DFT results

Crystal & Symmetry & System & Functional & Remark & Result & measured \\
\hline
AgAuGa$_2$ & Fm$\bar{3}$m, cubic & under 12 GPa & PBEsol+D3(BJ) & - & density of electronic states g(E) within roughly 0.2 eV on either side of the Fermi level 0.385 states/eV per atom; average v$_F$ 9.542 10⁵ m/s & - \\
wurtzite indium(III) arsenide & - & - & PBE & doubtful & G$_{VRH}$ 23.11 GPa; VRH Young's modulus 59.80 GPa; elastic tensor component C$_{11}$ 80.79 GPa; elastic tensor component C$_{12}$ 37.97 GPa; elastic tensor component C$_{13}$ 24.90 GPa; elastic tensor component C$_{33}$ 97.64 GPa & InAs (F-43m): shear modulus = 29.5 GPa (isotropic average of measured elastic constants), Young's modulus = 74 GPa \\
szomolnokite (FeH$_2$O$_5$S) & - & strained +0.75% in shear between [100] and [010] & r²SCAN & not the ground state & average nearest-neighbor distance 1.375 Å; shortest O nearest-neighbour distance 0.986 Å; longest O–neighbour distance in the first coordination sphere 1.765 Å & - \\
Mo$_2$Se$_3$Te$_5$W$_2$ & P3m1, trigonal & biaxially strained by +1.6% in the (0001) plane, cell otherwise fixed & LDA & doubtful: the gap is so narrow that the bands may be crossed or inverted & calculated electronic band gap 0.1 eV & - \\
Ag$_3$In$_2$Sn & P4/mmm, tetragonal & +1.5% [100] uniaxial strain & LDA & doubtful & strain energy 0.593 meV atom⁻¹ & - \\
HfO$_4$V & P2$_1$/c, monoclinic & - & PBEsol & - & cell parameter a 5.522 Å; cell length b 4.692 Å; unit cell dimension c 5.542 Å; volumetric mass density 7.398 g/cm^3; average nearest-neighbor distance 1.937 Å; conventional unit cell angle β 113.5 ° & - \\
Ag$_2$MgS$_4$Si & I$\bar{4}$, tetragonal & - & PBEsol & - & atomic volume 21 A^3/atom & - \\
IPZn$_2$ & P$\bar{6}$m2, hexagonal & - & PET-OMAD-S (machine-learned potential) & without LO-TO splitting & highest optical phonon frequency at Γ 235 cm-1 & - \\
SiMoN2F4 & Amm2 & on the lattice of GeMoN2F4 & PBE+D3(BJ) & - & average nearest-neighbor distance 1.715 Å; mean Si-site bond distance (CN = 4) 1.664 Å & - \\
Se$_2$SnTe$_2$Zr & - & two-dimensional crystal & r²SCAN & - & calculated electronic band gap 0.0 eV & - \\
Mo$_3$S$_8$W & Imm2, orthorhombic & +1% biaxial strain parallel to (010) & GFN1-xTB (tight binding) & doubtful: it relaxed to a cell whose proportions differ from the given one's by over 8% & directional harmonic mean hole mass ⟨1/m$_h$*⟩⁻¹ 0.898 m₀; strain energy 2.161 meV atom⁻¹; ⟨σ$_∥$⟩ (tension positive) 1.940 GPa & - \\
HfS$_8$Zr$_3$ & Pmmm, orthorhombic & - & rev-vdW-DF2 & - & density of electronic states g(E) within roughly 0.4 eV on either side of the Fermi level 0.226 states/eV per atom & - \\
tungsten disulphide (WS$_2$) & - & two-dimensional crystal, +1% in-plane biaxial strain & SevenNet-0+D3(BJ) (machine-learned potential) & without LO-TO splitting & highest optical phonon frequency at Γ 407 cm-1 & - \\
Cu3Sn & Pmmn & at 6 GPa & PBE & - & cell parameter a 4.295 Å; cell length b 5.409 Å; unit cell dimension c 4.795 Å; volumetric mass density 9.222 g/cm^3; average nearest-neighbor distance 2.611 Å; shortest Sn nearest-neighbour distance 2.699 Å & Cu3Sn (Pmmn): a = 4.32, b = 5.49, c = 4.74 Å (diffraction, on the paper's own axes); Cu3Sn (orthorhombic Cu3Ti type, Pmmn) at ambient pressure: density = 8.9 g/cm³ \\
hafnium tetrachloride (HfCl$_4$) & P2/c, monoclinic & +1% [001] uniaxial strain & PBE+D3(BJ) & doubtful & average electron effective mass 2.72 m₀ & - \\
gallia (Ga$_2$O$_3$) & P$\bar{3}$m1, trigonal & - & CHGNet 0.3.0 (machine-learned potential) & doubtful: it relaxed to a cell whose proportions differ from the given one's by over 8% & B$_0$ 44 GPa & Ga2O3 (β, C2/m): bulk modulus = 185 GPa (Voigt average from measured single-crystal stiffnesses) \\
B$_5$NP$_4$ & Cm, monoclinic & -2% [010] uniaxial strain & PET-OMat-S (machine-learned potential) & - & strain energy 4.911 meV atom⁻¹; uniaxial stress (tension positive) -7.655 GPa & - \\
L12 MnNi3 & Pm-3m & +1% biaxial strain in the (111) plane & r²SCAN & - & DOS at E$_F$ 0.423 states/eV per atom; average v$_F$ 4.602 10⁵ m/s; spin polarization near the Fermi level -26.06 %; max. atomic spin moment m$_s$ 3.491 μB & unstrained MnNi3 (Pm-3m): ordered moment = 3.18 μB (powder, for Mn, ordered, W = 0.905, neutron diffraction) \\
hexagonal La2O2S & P-3m1 & +2.4% biaxial strain in the (11-20) plane, other dimensions held & optB88-vdW & - & strain energy 15.81 meV atom⁻¹; ⟨σ$_∥$⟩ (tension positive) 5.038 GPa & - \\
Al$_2$CoRu & P4/mmm, tetragonal & - & PBE & - & calculated electronic band gap 0.0 eV & - \\
Nb2S3Se & - & sheet, on the lattice of Mo2S3Se & PBE & - & density of electronic states g(E) within roughly 0.2 eV on either side of the Fermi level 0.810 states/eV per atom & - \\
Pb$_3$Si & P$\bar{4}$m2, tetragonal & in the unit cell of Sn$_3$Si & LDA & - & density of electronic states g(E) within roughly 0.2 eV on either side of the Fermi level 0.165 states/eV per atom & - \\
N$_2$RuTa & P$\bar{6}$, hexagonal & under 6 GPa & PBE & - & cell parameter a 5.132 Å; unit cell dimension c 5.737 Å; volumetric mass density 11.80 g/cm^3; average nearest-neighbor distance 2.029 Å; shortest Ta nearest-neighbour distance 2.134 Å; longest Ta–neighbour distance in the first coordination sphere 2.159 Å & - \\
cadmium chromium sulfide thiospinel & - & +2.25% biaxial strain parallel to (001) & PBE & - & net magnetic moment μ 0.9 μB per atom & unstrained CdCr2S4 (spinel, Fd-3m): saturation moment per atom = 0.86 μB \\
Ag2Ga & P-62m & - & LDA & doubtful & DOS at E$_F$ 0.342 states/eV per atom & - \\
MnNbSi & P$\bar{6}$2m, hexagonal & -1.5% biaxial strain parallel to (0001) & PET-OMat-S (machine-learned potential) & - & strain energy 3.183 meV atom⁻¹; ⟨σ$_∥$⟩ (tension positive) -2.250 GPa & - \\
N$_2$ScY & P3m1, trigonal & - & PBE & - & average electron effective mass 0.73 m₀ & - \\
4H-zinc(II) sulfide & - & +3.6% biaxial strain parallel to (0001) & SevenNet-0 (machine-learned potential) & - & atomic volume 21 A^3/atom & unstrained ZnS (4-layer polytype, P63mc): volume = 19.81 Å³/atom (diffraction) \\
wurtzite gallium(III) arsenide & - & biaxially strained by +2% in the (10$\bar{1}$0) plane, cell otherwise fixed & Tersoff (force field) & - & min. optical phonon freq. at Γ (imag. as negative) 92.92 cm-1 & - \\
CoNi2Si6 & P-3m1 & - & r2SCAN+rVV10 & - & atomic volume 13 A^3/atom & - \\
HgTe$_5$Zn$_4$ & I$\bar{4}$, tetragonal & - & HSE06@PBE & - & calculated electronic band gap 1.6 eV & - \\
β-quartz germanium oxide & - & - & PBEsol & - & atomic volume 17 A^3/atom & GeO2 (P42/mnm): volume = 9.21 Å³/atom (diffraction) \\